Calculated properties

Task: estimate the DFT-PBEsol result for ordered Ta0.5Nb0.5P [Pmm2] ((010) plane strained biaxially by +0.75%) (remark: without LO-TO splitting).
Answer: highest-frequency Γ mode without LO–TO splitting 398 cm-1

Task: estimate the DFT-r2SCAN result for BiF6HgLi [P3] (+0.5% strain applied along the [0001] axis).
Answer: unit cell dimension a 5.777 Å, cell length c 3.810 Å, D_calc 8.001 g cm⁻³, mean nearest-neighbour distance 2.169 Å, shortest bond length from F to its first coordination sphere 2.089 Å and distance from F to its farthest first-shell neighbor 2.487 Å

Task: estimate the DFT-r2SCAN result for AgIn2 [R-3m].
Answer: minimum optical phonon frequency ω_min at the Γ point (imaginary modes negative) 37.42 cm-1

Q: What does DFT-r2SCAN give for double perovskite La2NaO6Ta (+1% strain applied along the [100] axis)?
A: The minimum optical phonon frequency ω_min at the Γ point (imaginary modes negative) is 60.88 cm-1, the orientationally averaged electronic relative permittivity ε_r,∞ is 4.197 and the static refractive index n(0) averaged over directions is 2.049.

Q: What does Stillinger-Weber (force field) give for ordered Cd0.25Hg0.75Te [I-42m] (shear strain of +6.75% between the [001] and [110] directions) (remark: without LO-TO splitting)?
A: The highest-frequency Γ mode without LO–TO splitting is 187 cm-1.

Task: estimate the rev-vdW-DF2 result for ordered Cd0.8Mg0.2S [I-4m2] (remark: doubtful: it includes the strain energy of another functional's geometry).
Answer: formation energy per atom -0.87 eV/atom

Q: What does DFT-r2SCAN give for TiAuGa [F-43m] (remark: without LO-TO splitting)?
A: The highest-frequency Γ mode without LO–TO splitting is 229 cm-1.

Q: What does HSE03 give for AsGa2In2N3 [Pmm2] ((010) plane strained biaxially by +1.2%)?
A: The calculated E_g is 0.00 eV.

In experiments on ZrTe (P-6m2), the volume is 23.63 Å³/atom (diffraction).
Q: What does CHGNet 0.3.0 (machine-learned potential) give for zirconium monotelluride [P-6m2] (remark: doubtful: it relaxed to a cell whose proportions differ from the given one's by over 8%)?
A: The cell volume per atom is 24.3 Å³ per atom.

Q: What does DFT-r2SCAN give for CsS2V [C2/c]?
A: The average of the 2 shortest interatomic distances from the S site is 2.288 Å.

Q: What does DFT-HSE06 give for Co3InN [Pm-3m]?
A: The N(E) within ~0.4 eV of E_F is 0.264 states/eV per atom, the spin polarisation of the electronic states near the Fermi level is -52.79 % and the maximum local spin moment is 1.152 μB.

Task: estimate the DFT-r2SCAN result for CaAgRhH6 [F-43m].
Answer: minimum optical phonon frequency ω_min at the Γ point (imaginary modes negative) 68.99 cm-1, orientationally averaged electronic relative permittivity ε_r,∞ 5.090, static refractive index n(0) averaged over directions 2.256 and refractive index difference n_e − n_o 0.000